{"formula": "hexagonal ZnLaAsN", "sg": "P63mc, no. 186", "xc": "HSE06", "electronic density of states near the Fermi level (within about 0.2 eV) [states/eV per atom]": 0.700}
{"formula": "monoclinic Ag5Al3 intermetallic", "sg": "C2/m, no. 12", "case": "(1 0 0) surface plane, 4.6 Å slab", "xc": "HSE06", "remark": "doubtful: it includes the strain energy of another functional's geometry", "surface energy γ [J/m^2]": 0.85}
{"formula": "tetragonal Ir3Rh intermetallic", "sg": "P4/mmm, no. 123", "case": "Ni-on-Ir substitution (next to 12 Ir), 1-in-24 replacement", "xc": "r2SCAN", "a-axis length [Å]": 2.703, "unit-cell parameter c [Å]": 7.653, "mean dopant–neighbour distance over the 12 closest atoms [Å]": 2.686, "relative variation of the volume per atom [%]": -0.707}
{"formula": "orthorhombic Ba2MgBi2 intermetallic", "sg": "Cmc21, no. 36", "case": "(1 1 0) surface plane, 14.4 Å slab", "xc": "HSE06", "VBM depth below vacuum [eV]": 3.03}
{"formula": "hexagonal SnNi3", "case": "Co-on-Sn substitution, 1-in-6 replacement", "xc": "PBEsol", "electronic density of states near the Fermi level (within about 0.4 eV) [states/eV per atom]": 1.042, "near-E_F spin polarization [%]": -19.95, "total spin magnetic moment of the cell [μ_B]": 3.616, "max. atomic spin moment m_s [μ_B]": 1.924}
{"formula": "tetragonal SrH4N2", "sg": "I41/amd, no. 141", "xc": "HSE06", "cell volume per atom [Å^3/atom]": 11.9, "experiment": "volume 11.58 Å³/atom (diffraction)"}
{"formula": "NbSn2", "sg": "I4/mmm", "case": "(100) surface, 5.4 Å film", "xc": "HSEsol", "calculated band-gap energy [eV]": 0.00, "experiment": "bulk NbSn2 (Fddd): band gap 0 eV (a metal, no gap)"}
{"formula": "monoclinic barium strontium zirconium oxide (Ba3Sr3ZrO8)", "sg": "C2/m, no. 12", "xc": "rigid-ion Morse (force field)", "shear modulus (VRH average) [GPa]": 34.27, "Young's modulus (Voigt–Reuss–Hill average) [GPa]": 86.89, "highest phonon frequency at q = 0 for the cell used in the calculation [1/cm]": 663.0, "Sr6ZrO8–Ba6ZrO8 mixing energy (Fm-3m endmembers as reference) [meV atom⁻¹]": 20.70, "isotropic Poisson ratio (VRH)": 0.268, "polycrystalline P-wave velocity [km/s]": 4.607}
{"formula": "MgSnSb2", "sg": "I-42d", "case": "Cu substituting for Mg, 1 in 10", "xc": "optB86b-vdW", "remark": "doubtful: it includes the strain energy of another functional's geometry", "substitution energy E_sub [eV]": 1.15}
{"formula": "trigonal cesium lithium iridium bromide (Cs2LiIrBr6)", "sg": "P-3m1, no. 164", "case": "Te-on-Br substitution, 1-in-18 replacement", "xc": "PBEsol", "total spin magnetic moment of the cell [μ_B]": 1, "max. atomic spin moment m_s [μ_B]": 0.318}
{"formula": "orthorhombic Ru4Ni intermetallic", "sg": "Immm, no. 71", "case": "(0 1 0) surface plane, 5.5 Å slab", "xc": "HSE06", "electronic density of states near the Fermi level (within about 0.2 eV) [states/eV per atom]": 1.104}
{"formula": "trigonal RhCu2 intermetallic", "sg": "P-3m1, no. 164", "case": "Fe-on-Rh substitution, 1-in-9 replacement", "xc": "r2SCAN", "substitution energy E_sub [eV]": -0.22}
{"formula": "tetragonal Hf4C3N", "sg": "P4/mmm, no. 123", "xc": "HSE06", "remark": "doubtful: it includes the strain energy of another functional's geometry", "formation energy from the elements [eV per atom]": -1.30}
{"formula": "triclinic ordered Mg0.1Cd0.1Zn0.8Te", "sg": "P1, no. 1", "case": "neutral Te vacancy defect (site 9 of 10), pure-element reservoirs, 40-atom supercell", "xc": "HSE06", "remark": "doubtful: it includes the strain energy of another functional's geometry", "E_form [eV]": 3.27}
{"formula": "cubic SiC2N4", "sg": "Pn-3m, no. 224", "case": "Cu-on-Si substitution, 1-in-4 replacement", "xc": "PBEsol", "mean dopant–neighbour distance over the 4 closest atoms [Å]": 1.888, "relative variation of the volume per atom [%]": 0.003}
{"formula": "monoclinic ordered Hf0.25Zr0.75S2", "sg": "P2/m, no. 10", "xc": "PBEsol", "remark": "doubtful", "effective mass of electrons [m₀]": 0.61}
{"formula": "Hf2Zr2TiS10", "sg": "Cm", "case": "neutral Hf-on-Zr antisite (site 2 of 2), 30-atom cell, from the pure elements", "xc": "rev-vdW-DF2", "E_form [eV]": -0.07}
{"formula": "monoclinic Zr2HfS3Se3", "sg": "Cm, no. 8", "case": "two-dimensional (2D) nanosheet, 1 ML", "xc": "PET-OMat-S+D3(BJ) (machine-learned potential)", "energy of cleavage [J/m^2]": 0.42}
{"formula": "cubic thallium tantalum fluoride (TlTaF6)", "sg": "Fm-3m, no. 225", "xc": "PBEsol", "lowest optical phonon frequency at Γ (imaginary shown as negative) [1/cm]": 13.05}
{"formula": "tetragonal beryllium copper iodide (BeCu2I4)", "sg": "I-42m, no. 121", "case": "neutral interstitial I, periodic cell with 35 atoms", "xc": "HSE06", "calculated width of the largest electronic gap close to E_F [eV]": 2.438, "total spin magnetic moment of the cell [μ_B]": 1, "max. atomic spin moment m_s [μ_B]": 0.209}
{"formula": "orthorhombic NiSeO4", "sg": "Cmcm, no. 63", "xc": "r2SCANh", "calculated width of the largest electronic gap close to E_F [eV]": 3.551, "calculated gap between the highest occupied and lowest unoccupied levels [eV]": 3.551, "max. atomic spin moment m_s [μ_B]": 1.748}
{"formula": "rhombohedral Zr3Ru4Ga intermetallic", "sg": "R-3m, no. 166", "case": "In-on-Ga substitution, 1-in-4 replacement", "xc": "r2SCAN+SOC", "substitution energy E_sub [eV]": 0.45}
{"formula": "orthorhombic niobium iron phosphide (NbFeP)", "sg": "Pnma, no. 62", "xc": "MACE-MPA-0 (machine-learned potential)", "formation energy from the elements [eV per atom]": -0.89}
{"formula": "monoclinic Pb3S2Te", "sg": "C2/c, no. 15", "xc": "HISS", "calculated smallest direct gap [eV]": 1.159}